Mg3Hg2Se3Te2 [Cm] by GGA-PBEsol → electron effective mass 0.08 m_0
K2CaCl4 [C2/m], (010) in-plane biaxial strain of +1% by r2SCAN meta-GGA → strain energy Es 0.703 meV atom⁻¹, mean in-plane stress σ∥ (positive = tensile) 0.380 GPa
BaSrZnGe [Amm2], on the lattice of BaSrSnGe by GGA-PBEsol (remark: doubtful) → dimensionless electron–phonon coupling λel-ph 0.827, electron mean free path λ (300 K) 1.739 nm
CsNaSn2Cl6 [R3] by GGA-PBEsol → volume per atom 31.3 Å³ per atom
TlScF6 [R-3], at 10 GPa by r2SCAN meta-GGA → calculated Eg 4.68 eV
Li2HgI4 [P-42m] by GGA-PBEsol → formation enthalpy -0.99 eV per atom
Sr2SnGe2 [P2/m] by GGA-PBEsol → DOS within ~0.4 eV of EF 0.394 states/eV per atom
TiZr4S3Se7 [P3m1] by HSE06+D3(BJ) → formation enthalpy -1.58 eV per atom
B19 WIr [Pmma], +1.5% biaxial strain in the (100) plane by HSE06 hybrid DFT → volume per atom 15.0 Å³ per atom [experiment: unstrained WIr (Pmma): volume = 14.78 Å³/atom (diffraction)]
Sn2AsS [R-3m] by DFT-LDA → formation enthalpy -0.23 eV per atom
ZrSe5 [Cmcm], ε_[001] = -2.4%, uniaxial by optB86b-vdW → strain energy Es 3.715 meV atom⁻¹, tension-positive uniaxial stress -1.878 GPa
TaAl [P4/nmm] by BLYP → volume per atom 18.1 Å³ per atom
TaP [I41md], (001) in-plane biaxial strain of -0.8% by Hartree-Fock+SOC → strain energy Es 3.309 meV atom⁻¹, mean in-plane stress σ∥ (positive = tensile) -4.461 GPa
NiAu2CuSn2 [Immm], [001] axis strained by +2.25%, remaining dimensions unchanged by OFR2 → DOS within ~0.2 eV of EF 0.447 states/eV per atom
Zr6AlGa2N3 [C2/m] by PBEsol+SOC → DOS within ~0.4 eV of EF 0.375 states/eV per atom
double perovskite Sr2AlTaO6 [Fm-3m], ε_[001] = -2.4%, uniaxial by DFT-LDA → softest optical mode frequency at q = 0 (negative if unstable) -89.31 cm^-1